Calculated properties

With DFT (PBEsol), we obtain for boron suboxide (B$_{6}$O) in R$\bar{3}$m, rhombohedral (uniaxial strain ∥ [1$\bar{1}$00]: +0.8%) an electron effective mass m* of 0.34 m_0.

Calculations on fluorite-type LuH2 in Fm-3m with r2SCAN meta-GGA yield a lattice parameter along the a axis of 5.004 Å, a mass density of 9.384 g/cm3 and a mean nearest-neighbor separation of 2.167 Å. Experimentally, it has a = 5.033 Å (fluorite type) and a density of 9.22 g/cm³ (fluorite).

With RPBE, we obtain for barium aluminum tantalate (Ba$_{2}$AlTaO$_{6}$) in P4/mmm, tetragonal ((001) biaxial strain, ε$_{∥}$ = +2%, ε$_{⊥}$ = 0) (remark: doubtful) an electron effective mass m* of 0.45 m_0.

Calculations on gallium vanadate (GaVO$_{4}$) in Cmmm, orthorhombic with MACE-MPA-0 (machine-learned potential) yield a lowest zone-centre optic mode frequency (negative when imaginary) of -246.9 1/cm.

With PET-OMAD-S (machine-learned potential), we obtain for 2H-SiC in P63mc (+0.8% biaxial strain in the (10-10) plane) a volume of 10 Å3/atom. When unstrained SiC (P63mc) is measured, the volume is 10.34 Å³/atom (diffraction).

Calculations on Ge2 O8 Si1 Sn1 in C2, monoclinic with MACE-MPA-0 (machine-learned potential) yield a lowest zone-centre optic mode frequency (negative when imaginary) of 66.18 1/cm.

With optB88-vdW, we obtain for Nb1 P2 Ta1 in P$\bar{6}$m2, hexagonal (remark: without LO-TO splitting) a highest-frequency Γ mode without LO–TO splitting of 391 1/cm.

Calculations on Al4 As1 P2 Sb1 in R3m, rhombohedral with GFN1-xTB (tight binding) yield a lowest zone-centre optic mode frequency (negative when imaginary) of 15.22 1/cm.